First-principles data

With HSE06, we obtain for La<sub>4</sub>Ge<sub>3</sub> (space group I-43d) a volume of 29.7 Å^3/atom. With r2SCAN, we obtain for InCr<sub>3</sub>Tc<sub>2</sub>Se<sub>8</sub> (space group R-3m) a volume of 21.8 Å^3/atom. Calculations on YHfN<sub>2</sub> (space group R-3m) with r2SCAN yield a volume of 12.8 Å^3/atom. Calculations on Zr4RuPd (space group P4/mcc) with r2SCAN yield a volume of 20.2 Å^3/atom. With r2SCAN, we obtain for MgZrAg (space group P4/nmm) a volume of 20.4 Å^3/atom. With r2SCAN, we obtain for Fe<sub>3</sub>ZnC (space group R-3m) a volume of 11.3 Å^3/atom. With r2SCAN, we obtain for Ag2HgGeTe2S2 (space group C2) a volume of 27.5 Å^3/atom. With r²SCAN+rVV10, we obtain for Na<sub>5</sub>Sn<sub>2</sub> (space group R-3m) a volume of 26.4 Å^3/atom. With r2SCAN, we obtain for MnIrCl<sub>6</sub> (space group C2) a volume of 23.9 Å^3/atom. Calculations on YInSe<sub>3</sub> (space group Pnma) with r²SCAN+rVV10 yield a volume of 23.9 Å^3/atom. Calculations on Pa3Ge (space group Pm-3m) with r2SCAN yield a volume of 22.4 Å^3/atom. Calculations on barium nickel tungstate (space group Fm-3m) with r2SCAN yield a volume of 13.1 Å^3/atom. As measured, it has a volume of 13.11 Å³/atom (diffraction).